| Formula | Space group | Theory | Cell volume per atom [Å³/atom] | observed |
|---|---|---|---|---|
| Gd3Os | Pnma | r2SCAN | 27 | - |
| Hf2SnC MAX phase | P63/mmc | r2SCAN+rVV10 | 17 | - |
| Ba2TaO4 | I4/mmm | r2SCAN | 16 | - |
| La2ZnO4 | Cmce | r2SCAN | 14 | - |
| V3SiC | Cmcm | r2SCAN | 11 | - |
| smithsonite (ZnCO3) | - | r2SCAN+rVV10 | 9 | volume 9.39 Å³/atom (diffraction) |
| MoFeP | Pnma | PBEsol | 12 | - |
| BiMgNi2O6 | R3 | r2SCAN+rVV10 | 11 | - |
| Mg2CrIr5B2 | P4/mbm | r2SCAN | 13 | - |
| Heusler Cu2HfAl | Fm-3m | r2SCAN | 15 | - |
| monoclinic CoGe | C2/m | r2SCAN | 13 | - |
| CuSn2Sb3 | Cc | r2SCAN | 32 | - |